When r-Al₂Ti (-1.5% (001) biaxial strain) is calculated with DFT (r2SCAN), the average volume per atom is 15.4 A^3/atom. Experimentally, unstrained Al2Ti (Cmmm) has a volume of 16.09 Å³/atom (diffraction). We ran DFT (PBEsol) on orthorhombic Mg₂SbAs₃ (No. 36) and found that its average volume per atom is 27.5 A^3/atom.